Crystal & Space group & Case & Method & Remark & Result & expt. \\
\hline
ordered Sn0.375Si0.125Ge0.5 & Cm & neutral Sn vacancy (V_Sn) (site 3 of 3), simulation box of 32 atoms & WC & doubtful & net magnetic moment of the simulation cell (spin only) 0.324 μ_B; largest on-site spin moment 0.081 μ_B & - \\
cubic SbNa3 & Fm-3m & (110) surface, 8.0 Å film & DFT-PBE & - & theoretical bandgap 0.00 eV & SbNa3 (hexagonal, Na3As type, P63/mmc): band gap 1.1 eV (n-type) \\
InGa3Se2S2 & P3m1 & As substituting for S (next to 3 Ga), 1 in 8 & PBE+D3(BJ) & doubtful: the moment doesn't fit the electron count, so bands are partly filled on this k-mesh & net magnetic moment of the simulation cell (spin only) 0.556 μ_B; largest on-site spin moment 0.069 μ_B & - \\
iron diantimonide & Pnnm & (010) facet, t_film = 9.8 Å & DFT-PBE & - & average nearest-neighbor distance 2.563 Å; film thickness (nucleus to nucleus) 8.585 Å; smallest interatomic separation 2.543 Å & - \\
monoclinic hafnium oxide & P21/c & (001) facet, t_film = 5.2 Å & r²SCAN+D3(BJ) & - & VBM depth below vacuum 7.44 eV & - \\
BaO12PbSn4Sr2 & I4/mmm & - & DFT (r2SCAN) & doubtful & reciprocal of the direction-averaged inverse hole effective mass 1.175 m_0 & - \\
ordered Hf0.5Ti0.5SSe & Pm & neutral Se antisite on the S site (Se_S) (next to 2 Hf and 1 Ti), 24-atom supercell, elemental reference states & r²SCAN+rVV10 & doubtful: it includes the strain energy of another functional's geometry & E_form 0.52 eV & - \\
monoclinic gallium oxide & - & (100) facet, t_film = 18.2 Å & DFT-PBEsol & - & conduction band minimum below the vacuum level 5.25 eV & electron affinity 4 eV (single crystal, (100) face, photoemission spectroscopy) \\
CuPt-ordered InAs0.5Sb0.5 & R3m & (11-20) facet, t_film = 9.1 Å & DFT-PBE & - & γ_surf 0.35 J/m² & - \\
AgCu5Sn2 & Amm2 & Au substituting for Cu (site 1 of 3), 20% Au & RPBE & - & density of states N(E) averaged over approximately E_F ± 0.4 eV 0.262 states/eV per atom & - \\
ordered In0.5Ga0.5As & P3m1 & - & hybrid DFT (HSE06) & - & theoretical maximum gap around the Fermi energy 0.548 eV; theoretical gap between the highest occupied and lowest unoccupied levels 0.548 eV & In0.5Ga0.5As (alloy): band gap 0.8 eV (polycrystal, 100 K, direct, n = 5e16 to 2.5e18 cm-3, photoconductivity) \\
dicopper antimonide & P4/nmm & Pd at the Cu position (Pd_Cu) (12-fold site), 1 of 16 replaced & DFT-PBE & - & lattice parameter a 4.042 Å; lattice parameter c 6.174 Å; average nearest-neighbor distance at the 12-coordinate dopant site 2.767 Å; relative change in volume per atom 0.788 % & - \\
AgAlCl6Cs2 & Fm-3m & Sn at the Al position (Sn_Al), 1 of 4 replaced & B3LYP & - & theoretical maximum gap around the Fermi energy 2.337 eV; theoretical gap between the highest occupied and lowest unoccupied levels 0.939 eV; net magnetic moment of the simulation cell (spin only) 1 μ_B; largest on-site spin moment 0.223 μ_B & - \\
Fe2P-type GePt2 & P-62m & (10-10) facet, t_film = 17.6 Å & DFT-PBEsol & - & γ_surf 1.60 J/m² & - \\
Co4Hf5Ni & P4/mmm & - & DFT-PBEsol & - & formation energy -0.41 eV per atom & - \\
hcp scandium & P63/mmc & - & DFT-PBEsol & - & atomic volume 23.6 Å^3/atom & volume 24.97 Å³/atom (diffraction) \\
zirconium nitride & P63/mmc & (10-10) facet, t_film = 11.0 Å & DFT (LDA) & - & density of states N(E) averaged over approximately E_F ± 0.2 eV 0.389 states/eV per atom & - \\
magnesium orthosilicate & Pbam & neutral Si vacancy (V_Si), simulation box of 28 atoms & DFT-PBEsol & - & average displacement of first-nearest-neighbor atoms away from the defect site 0.251 Å; displacement d_max of the most displaced host atom 0.296 Å & - \\
bismuth telluride & R-3m & - & MACE-MPA-0+D3(BJ) (machine-learned potential) & - & atomic volume 33.9 Å^3/atom & volume 33.87 Å³/atom (diffraction) \\
Si3N4 & - & (0001) film, about 7 Å thick & DFT-PBEsol & - & lattice parameter a 7.627 Å; average nearest-neighbor distance 1.681 Å; thickness d from the bottommost to the topmost atom 6.395 Å & - \\
ordered Ga0.5Al0.5N & R3m & P at the N position (P_N) (next to 1 Al and 3 Ga), 1 of 14 replaced & DFT-PBE & - & lattice parameter a 3.212 Å; lattice parameter c 15.77 Å; average nearest-neighbor distance at the 4-coordinate dopant site 2.223 Å; relative change in volume per atom 4.778 % & - \\
low cristobalite (silica) & - & neutral Si vacancy (V_Si), simulation box of 24 atoms & DFT-PBE & - & net magnetic moment of the simulation cell (spin only) 3.999 μ_B; largest on-site spin moment 0.768 μ_B & - \\
Au2Ti & I4/mmm & - & DFT-PBEsol & - & lattice parameter a 3.412 Å; lattice parameter c 8.458 Å; ρ 14.90 g/cm³; average nearest-neighbor distance 2.787 Å; smallest interatomic separation 2.787 Å & a = 3.419, c = 8.514 Å (C11b) \\
B3Ca4LiN6 & Im-3m & - & PET-OMat-S (machine-learned potential) & - & atomic volume 13.0 Å^3/atom & volume 12.86 Å³/atom (diffraction) \\
Li2Sn5 & P4/mbm & (100) facet, t_film = 10.2 Å & DFT (r2SCAN) & doubtful: it includes the strain energy of another functional's geometry & γ_surf 0.52 J/m² & - \\
ordered LiTa0.5Nb0.5O3 & R3 & neutral Nb antisite on the Li site (Nb_Li) (site 1 of 2), 40-atom supercell, elemental reference states & SevenNet-0 (machine-learned potential) & - & E_form 2.24 eV & - \\
Mg2Sb2Yb & P-3m1 & (0001) facet, t_film = 14.8 Å & r²SCAN+D3(BJ) & 4f levels left out & conduction band minimum below the vacuum level 2.48 eV & - \\
ordered InP0.5Sb0.5 & P3m1 & (11-20) facet, t_film = 13.3 Å & DFT-PBE & - & average nearest-neighbor distance 2.639 Å; film thickness (nucleus to nucleus) 12.21 Å; smallest interatomic separation 2.528 Å & - \\
BiCa4OSb & I4mm & - & DFT-PBEsol & - & lattice parameter a 4.655 Å; lattice parameter c 16.37 Å; ρ 4.747 g/cm³; average nearest-neighbor distance 2.685 Å; mean bond length at the Bi site for 9-fold coordination 3.308 Å & - \\
Al2CuNi & Cm & - & DFT-PBE & - & compression modulus 134 GPa & - \\
scrutinyite-type tin dioxide & - & (001) facet, t_film = 10.5 Å & DFT-PBE & doubtful: it includes the strain energy of another functional's geometry & γ_surf 1.37 J/m² & - \\
ordered BiSbSe1.5Te1.5 & C2/m & - & PET-MAD-S 1.6+D3(BJ) (machine-learned potential) & without LO-TO splitting & highest Γ-point phonon frequency 183 cm-1 & - \\